ZnGeO3 ilmenite by PBE => a 5.042 Å, c-axis length 14.06 Å, D_calc 5.989 g/cm³, mean nearest-neighbour distance 1.928 Å, shortest interatomic distance d_min 1.906 Å; vs experimental value: a = 4.957, c = 13.86 Å (ilmenite type, high-pressure phase)
α-Ge3N4, Al at the Ge position (site 2 of 2), substituted fraction x = 1/12 by PBEsol => a 8.255 Å, c-axis length 5.934 Å, mean distance between the dopant and its 4 nearest neighbours 1.855 Å, change in average atomic volume 0.323 %
TiSi2O6 (No. 5) by PBE => a 9.473 Å, lattice parameter b 5.053 Å, c-axis length 5.766 Å
K2SbNbO6 (No. 25) by r2SCAN => a 3.978 Å, lattice parameter b 7.931 Å, c-axis length 4.008 Å
Zr2CSe (No. 166), W at the Zr position, substituted fraction x = 1/14 by PBEsol => a 3.439 Å, c-axis length 18.66 Å, mean distance between the dopant and its 3 nearest neighbours 2.132 Å, change in average atomic volume -1.188 %
SiGe (Fm-3m) by PBE => a 5.236 Å, D_calc 4.661 g/cm³, mean nearest-neighbour distance 2.618 Å, average distance from Ge to its 6 nearest neighbors 2.618 Å
NiSi2 (No. 225), In at the Si position, substituted fraction x = 1/16 by PBE => a 5.497 Å, mean distance between the dopant and its 4 nearest neighbours 2.493 Å, change in average atomic volume 2.963 %
fluorite-type MgF2 by PBE => a 4.985 Å, D_calc 3.341 g/cm³, mean nearest-neighbour distance 2.158 Å, average distance from Mg to its 8 nearest neighbors 2.158 Å; vs experimental value: MgF2 (sellaite, P42/mnm): density = 3.15 g/cm³ (298 K)
α-WO3 (No. 130) by PBEsol => a 5.237 Å, c-axis length 7.851 Å, D_calc 7.151 g/cm³, mean nearest-neighbour distance 1.824 Å, shortest interatomic distance d_min 1.753 Å; vs experimental value: a = 5.288, c = 7.863 Å (diffraction); WO3 (monoclinic, P21/c): density = 7.2 g/cm³
MgZnO2 (No. 156), Ag at the Zn position, substituted fraction x = 1/9 by PBE => a 3.308 Å, c-axis length 5.260 Å, mean distance between the dopant and its 4 nearest neighbours 2.239 Å, change in average atomic volume 1.698 %
K5Sr2As3 (No. 69), Sn at the As position (12-fold site), substituted fraction x = 1/9 by PBE => a 7.757 Å, lattice parameter b 7.762 Å, c-axis length 25.30 Å, mean distance between the dopant and its 12 nearest neighbours 3.823 Å, change in average atomic volume 3.227 %
MgIn2Se4 (No. 166) by rev-vdW-DF2 => a 4.098 Å, c-axis length 39.86 Å; vs experimental value: a = 4.03, c = 39.7 Å
HfVTe4 (No. 10), Bi at the vanadium position, substituted fraction x = 1/4 by rev-vdW-DF2 => a 6.545 Å, lattice parameter b 3.919 Å, c-axis length 6.751 Å, mean distance between the dopant and its 6 nearest neighbours 3.070 Å, change in average atomic volume 5.407 %
TlPbI3 (No. 63) by r2SCAN => a 4.663 Å, lattice parameter b 15.29 Å, c-axis length 11.89 Å; vs experimental value: a = 4.625, b = 14.885, c = 11.857 Å (diffraction, on the paper's own axes)
Li3Cu2O4 (No. 12), Ni at the Cu position, doped with 16.7% nickel by PBE => a 10.23 Å, lattice parameter b 2.764 Å, c-axis length 7.271 Å, mean distance between the dopant and its 4 nearest neighbours 1.874 Å, change in average atomic volume -2.470 %
rock-salt YN (Fm-3m) by r2SCAN => a 4.896 Å, D_calc 5.824 g/cm³, mean nearest-neighbour distance 2.448 Å, shortest interatomic distance d_min 2.448 Å; vs experimental value: a = 4.877 Å (NaCl type, 296 K), density = 5.87 g/cm³ (cubic)